Calculated properties

Crystal & Space group & Case & expt. & Method & E$_{form}$ [eV/atom] \\
\hline
HgH10C6O2 & P21/c & - & - & r²SCAN+rVV10 & -0.26 \\
Sc5 Te3 & No. 193 & - & - & r²SCAN & -0.92 \\
xenotime yttrium phosphate & No. 141 & - & - & r²SCAN+rVV10 & -3.35 \\
Li3Pb & Fm-3m & - & - & r²SCAN+rVV10 & -0.38 \\
Ba2 Ni2 Si1 & No. 166 & - & - & r²SCAN+rVV10 & -0.34 \\
ordered Cd$_{0.25}$Zn$_{0.75}$Se & No. 121 & - & - & r²SCAN+rVV10 & -0.80 \\
Mg1 Te3 Zn2 & No. 9 & - & - & r²SCAN & -0.72 \\
FeCo3Al2 & P-3m1 & - & - & r²SCAN & -0.41 \\
Ag6 Ge1 O8 S1 & No. 141 & - & - & r²SCANh & -0.86 \\
Ba1 Ge1 O9 Si3 & No. 188 & - & - & r²SCAN & -2.87 \\
Sc1 Sr1 Te4 Y1 & No. 10 & - & - & HSE & -1.65 \\
Cs3 Mo15 Te17 & No. 176 & - & - & r²SCAN+rVV10 & -0.49 \\
Na2 O7 P2 Pd1 & No. 15 & - & - & r²SCAN+rVV10 & -2.15 \\
boron nitride & No. 42 & - & BN (phase not stated): formation enthalpy -252.4 kJ/mol (298 K) & HSE06+D3 & -1.35 \\
Co4 Ge1 Mn3 & No. 139 & - & - & r²SCAN & -0.15 \\
Mg4 Mo2 O9 & No. 15 & - & - & r²SCAN+rVV10 & -2.59 \\
GeSiTe3 & R-3 & - & - & r²SCAN+rVV10 & -0.07 \\
Sn3 Zr1 & No. 221 & - & - & r²SCAN+rVV10 & -0.06 \\
Li5 Mg1 Pb3 & No. 156 & - & - & r²SCAN & -0.30 \\
SiSeS & Ima2 & - & - & r²SCAN+rVV10 & -0.61 \\
Cu3 Si2 Sr1 & No. 191 & - & - & r²SCAN & -0.15 \\
F40 Ga7 Os1 Sn8 & No. 2 & - & - & r²SCAN & -2.58 \\
Y3NiPt & P21/m & - & - & r²SCAN & -0.70 \\
ordered CaSe$_{0.2}$S$_{0.8}$ & No. 139 & - & - & r²SCAN & -2.42 \\
Hg1 S2 Y4 & No. 63 & - & - & r²SCAN & -1.52 \\
Cd1 La1 O1 & No. 129 & - & - & r²SCAN & -2.16 \\
cubic gallium nitride & - & NSP calculation & GaN (P63mc): formation enthalpy -160 kJ/mol, or -0.81 eV/atom (298 K, thermochemical tables) & r²SCAN+rVV10 & -0.69 \\
B1 Co3 Fe1 Y1 & No. 191 & - & - & r²SCAN & -0.25 \\
platinum sesquisulfide & No. 12 & - & - & r²SCAN+D4 & -0.28 \\
C5 Ga3 Zr3 & No. 194 & - & - & r²SCAN & -0.36 \\
Ag1 Al3 As2 Se2 & No. 115 & - & - & r²SCAN+rVV10 & -0.64 \\
C1 Cd1 F1 K1 O3 & No. 188 & - & - & r²SCAN+rVV10 & -1.97 \\